formula & symmetry & functional & result & measured \\
\hline
As1 Br1 Cd1 Hg1 & #51 & r2SCAN and r2SCAN+rVV10 & electronic dielectric constant 6.27; lattice contribution to the static dielectric constant 3.52; refractive index (RI) 2.50; refractive index anisotropy (Δn) 0.184; R (below E$_{g}$) 0.184; electronic polarisability 18.5 Å³ per formula unit & - \\
Ba2 Mn2 O1 Sb2 & #194 & r2SCAN+rVV10 and PBEsol+U & electronic dielectric constant 10.1; lattice contribution to the static dielectric constant 6.20; refractive index (RI) 3.18; refractive index anisotropy (Δn) 0.442; R (below E$_{g}$) 0.272; electronic polarisability 34.1 Å³ per formula unit & - \\
Ag2 Mn1 P2 S6 & #15 & r2SCAN+rVV10 and HSE06 & electronic dielectric constant 5.86; refractive index (RI) 2.42; refractive index anisotropy (Δn) 0.419; R (below E$_{g}$) 0.173; electronic polarisability 33.4 Å³ per formula unit; maximum polar LO phonon wavenumber 584 1/cm & - \\
cesium nickel trichloride & #194 & hybrid DFT (HSE06) & electronic dielectric constant 3.04; refractive index (RI) 1.74; refractive index anisotropy (Δn) 0.082; R (below E$_{g}$) 0.073; electronic polarisability 12.5 Å³ per formula unit & refractive index 1.812 (at 589 nm, along c, grain immersion in white light) \\
Cu1 Gd2 K1 S4 & #63 & hybrid DFT (HSE06) & electronic dielectric constant 5.44; refractive index (RI) 2.33; refractive index anisotropy (Δn) 0.185; R (below E$_{g}$) 0.160; electronic polarisability 26.6 Å³ per formula unit & - \\
Cd1 Cu2 Se4 Si1 & #121 & DFT (r2SCAN) & electronic dielectric constant 8.51; lattice contribution to the static dielectric constant 2.67; refractive index (RI) 2.92; refractive index anisotropy (Δn) 0.038; R (below E$_{g}$) 0.240; electronic polarisability 30.5 Å³ per formula unit & - \\
platinum(IV) sulfide & #166 & r2SCAN and r2SCAN+rVV10 & electronic dielectric constant 12.8; lattice contribution to the static dielectric constant 1.05; refractive index (RI) 3.58; refractive index anisotropy (Δn) 1.179; R (below E$_{g}$) 0.318; electronic polarisability 11.0 Å³ per formula unit & - \\
double perovskite Sr$_{2}$NdTaO$_{6}$ & - & DFT (r2SCAN) & electronic dielectric constant 4.11; lattice contribution to the static dielectric constant 26.0; refractive index (RI) 2.03; refractive index anisotropy (Δn) 0.016; R (below E$_{g}$) 0.115; electronic polarisability 18.0 Å³ per formula unit & - \\
Al8 As7 Sb1 & #216 & DFT (r2SCAN) & electronic dielectric constant 8.53; lattice contribution to the static dielectric constant 1.95; refractive index (RI) 2.92; refractive index anisotropy (Δn) 0.000; R (below E$_{g}$) 0.240; electronic polarisability 64.7 Å³ per formula unit & - \\
NiGe(BO3)2 & R-3 & hybrid DFT (HSE06) & electronic dielectric constant 3.46; refractive index (RI) 1.86; refractive index anisotropy (Δn) 0.101; R (below E$_{g}$) 0.090; electronic polarisability 9.23 Å³ per formula unit & - \\
C2H8B2F6LiNO & Cmcm & hybrid DFT (HSE06) & electronic dielectric constant 1.94; refractive index (RI) 1.39; refractive index anisotropy (Δn) 0.008; R (below E$_{g}$) 0.027; electronic polarisability 10.7 Å³ per formula unit & - \\
Ta3AsP6O24 & R3 & DFT (r2SCAN) & electronic dielectric constant 3.24; lattice contribution to the static dielectric constant 14.6; refractive index (RI) 1.80; refractive index anisotropy (Δn) 0.027; R (below E$_{g}$) 0.082; electronic polarisability 49.3 Å³ per formula unit & - \\
Na2 O8 Si3 Zn1 & #4 & hybrid DFT (HSE06) & electronic dielectric constant 2.42; refractive index (RI) 1.55; refractive index anisotropy (Δn) 0.023; R (below E$_{g}$) 0.047; electronic polarisability 13.5 Å³ per formula unit & - \\
K2TiSi3O9 & R3 & DFT (r2SCAN) & electronic dielectric constant 2.81; lattice contribution to the static dielectric constant 7.02; refractive index (RI) 1.68; refractive index anisotropy (Δn) 0.056; R (below E$_{g}$) 0.064; electronic polarisability 19.3 Å³ per formula unit & - \\
As2 S1 Se2 & #12 & r2SCAN and r2SCAN+rVV10 & electronic dielectric constant 14.4; lattice contribution to the static dielectric constant 59.6; refractive index (RI) 3.80; refractive index anisotropy (Δn) 1.295; R (below E$_{g}$) 0.340; electronic polarisability 23.1 Å³ per formula unit & As2 S1 Se2 (amorphous): refractive index 2.7 (at 1550 nm) \\
Cu2(OH)3Cl & P21/m & hybrid DFT (HSE06) & electronic dielectric constant 3.22; refractive index (RI) 1.79; refractive index anisotropy (Δn) 0.055; R (below E$_{g}$) 0.081; electronic polarisability 9.76 Å³ per formula unit & refractive index 1.846 (botallackite, at 589 nm, greatest principal value); Cu2(OH)3Cl (atacamite, Pnma): size of the birefringence 0.05 (at 589 nm) \\
alpha-Zn3(PO4)2 & C2/c & hybrid DFT (HSE06) & electronic dielectric constant 2.60; refractive index (RI) 1.61; refractive index anisotropy (Δn) 0.020; R (below E$_{g}$) 0.055; electronic polarisability 13.9 Å³ per formula unit & - \\
triclinic calcium arsenate fluoride apatite & - & hybrid DFT (HSE06) & electronic dielectric constant 2.86; refractive index (RI) 1.69; refractive index anisotropy (Δn) 0.015; R (below E$_{g}$) 0.066; electronic polarisability 25.6 Å³ per formula unit & Ca5(AsO4)3F (svabite, P63/m): refractive index 1.698 (single crystal, at 589 nm, along c, natural mineral, Harstig, minor P and OH) \\
K2Zn2Be2Si3O11 & Imma & DFT (r2SCAN) & electronic dielectric constant 2.69; lattice contribution to the static dielectric constant 4.35; refractive index (RI) 1.64; refractive index anisotropy (Δn) 0.016; R (below E$_{g}$) 0.059; electronic polarisability 21.0 Å³ per formula unit & - \\
Ba2BiInS5 & Cmc21 & r2SCAN and r2SCAN+rVV10 & electronic dielectric constant 6.25; lattice contribution to the static dielectric constant 17.2; refractive index (RI) 2.50; refractive index anisotropy (Δn) 0.236; R (below E$_{g}$) 0.184; electronic polarisability 37.2 Å³ per formula unit & - \\
sodium octahydridotriborate & #31 & r2SCAN and r2SCAN+rVV10 & electronic dielectric constant 2.72; refractive index (RI) 1.65; refractive index anisotropy (Δn) 0.068; R (below E$_{g}$) 0.060; electronic polarisability 8.37 Å³ per formula unit; maximum polar LO phonon wavenumber 2559 1/cm & - \\
Ga3 N5 Sr3 & #2 & hybrid DFT (HSE06) & electronic dielectric constant 5.27; refractive index (RI) 2.30; refractive index anisotropy (Δn) 0.046; R (below E$_{g}$) 0.155; electronic polarisability 23.6 Å³ per formula unit & - \\
cubic lithium cesium molybdate & - & hybrid DFT (HSE06) & electronic dielectric constant 2.41; refractive index (RI) 1.55; refractive index anisotropy (Δn) 0.000; R (below E$_{g}$) 0.047; electronic polarisability 11.4 Å³ per formula unit & electronic permittivity 2.468 (cubic, point group -43m, single crystal, prism coupling with Sellmeier fit) \\
As3 Be2 P1 Sn2 & #5 & hybrid DFT (HSE06) & electronic dielectric constant 10.6; refractive index (RI) 3.25; refractive index anisotropy (Δn) 0.103; R (below E$_{g}$) 0.280; electronic polarisability 31.4 Å³ per formula unit & - \\